First-principles data

Formula; Symmetry; Method; ΔE_f [eV per atom]; expt.
Sr2CdSbP; #36; r2SCAN+rVV10; -1.1; -
(XeF2)(N2O4); #2; rev-vdW-DF2; -0.4; -
lead gold oxide PbAuO2; #2; vdW-DF3-opt2; -0.7; -
Sr2Au2Sn; Immm; r²SCAN; -0.8; -
SrZnOTe; #63; r²SCAN; -1.7; -
sodium hexatitanate (Na2Ti6O13); #12; r2SCAN+rVV10; -3.2; formation enthalpy -6320 kJ/mol, or -3.12 eV/atom (powder, 298.15 K, hydrofluoric acid solution calorimetry)
lanthanum rhodium gold germanide LaRhAuGe2; #129; r²SCAN; -0.8; -
palladium germanide Pd3Ge; #140; r²SCAN; -0.4; -